DFT results

formula & space group & method & volume per atom [Å³ per atom] & measured \\
\hline
CdHgZn2Te3Se & Pm & r2SCAN & 30.2 & - \\
Ga₆Pd₂Ni₂Ca & #38 & HSE06 & 15.9 & - \\
L12 Co₃Nb & - & PET-OMat-S (machine-learned potential) & 12.1 & - \\
MgSrO₂ & #152 & LDA & 14.6 & - \\
Zn₂Pt₃ & #166 & SevenNet-l3i5 (machine-learned potential) & 15.0 & - \\
Ti6Cu4InPb5 & Amm2 & PET-OMat-S (machine-learned potential) & 18.9 & - \\
AlNb & #129 & PBEsol & 17.0 & - \\
InAu₃ & #69 & MACE-MPA-0 (machine-learned potential) & 19.0 & InAu3 (Pmmn): volume 17.98 Å³/atom (diffraction) \\
PtNiCo₈Ir₄ & #5 & r2SCAN & 12.5 & - \\
CoFe₈ & #139 & MEAM (force field) & 11.7 & - \\
Na & Im-3m & mBEEF & 38.6 & volume 37.71 Å³/atom (5 K, diffraction) \\
Ca3Pd4Sn2 & C2/m & SevenNet-l3i5 (machine-learned potential) & 23.1 & - \\
Bi2In2Te3S3 & Pm & LDA & 27.4 & - \\
YNbN2O & Ima2 & r2SCAN & 12.5 & - \\
VIr3 & Pm-3m & PET-OMat-S (machine-learned potential) & 14.1 & volume 13.83 Å³/atom (diffraction) \\
SnO₂ & #182 & r2SCAN & 24.3 & SnO2 (P42/mnm): volume 11.92 Å³/atom (diffraction) \\
Y2SbTe & P4/mmm & PBEsol & 28.3 & - \\
CsCl-type ThSe & - & r²SCAN+SOC & 24.6 & ThSe (Fm-3m): volume 25.19 Å³/atom (diffraction) \\
NbS₂F₂ & #2 & r²SCAN+D3(BJ)-ATM+SOC & 16.7 & - \\
SrN & #12 & PBEsol & 20.7 & - \\
KRuO3 & R-3m & PBEsol & 14.1 & - \\
W₂Zr & #194 & HISS & 18.4 & W2Zr (Fd-3m): volume 18.36 Å³/atom (diffraction) \\
Al₂Ni₃Co₃Nb₄ & #6 & HSE06 & 13.0 & - \\
Ni₃Pd₂PtFe₄ & #99 & PET-OMat-S (machine-learned potential) & 12.7 & - \\
Sr2Ca2MgAg & P-1 & PET-OMat-S (machine-learned potential) & 38.2 & - \\
Co₄Cr₃MnGe₄ & #12 & r2SCAN & 12.6 & - \\
NiGeP₃ & #9 & r²SCAN+rVV10 & 15.8 & - \\
BeS & P-3m1 & rev-vdW-DF2 & 15.7 & - \\
Ba2CuAgAs2 & Amm2 & PET-MAD-S 1.6 (machine-learned potential) & 30.8 & - \\
Zn5Cd3Te8 & P1 & PBEsol & 35.6 & - \\
ordered Hf₂.₅Zr₀.₅Fe₄In & #12 & PET-OMat-S (machine-learned potential) & 15.2 & - \\
ordered Sc₂CS₀.₅Se₀.₅ & #38 & r2SCAN & 15.9 & - \\